{"compound": "BaMnO3", "space_group": "#164", "experimental value": "BaMnO3 (P63/mmc): highest zone-centre phonon 660 cm⁻¹ (300 K, Raman scattering)", "method": "DFT-PBEsol", "remark": "not the ground state; without LO-TO splitting", "top zone-centre optical mode [cm⁻¹]": 658}
{"compound": "CeZnIn", "space_group": "#194", "method": "DFT-PBEsol", "lattice parameter a [Å]": 4.765, "cell length c [Å]": 6.850, "theoretical density [g cm⁻³]": 7.898, "⟨d_NN⟩ [Å]": 2.914, "shortest center-to-vertex distance in the Ce coordination polyhedron [Å]": 3.241, "longest Ce bond length in the first coordination shell [Å]": 3.425}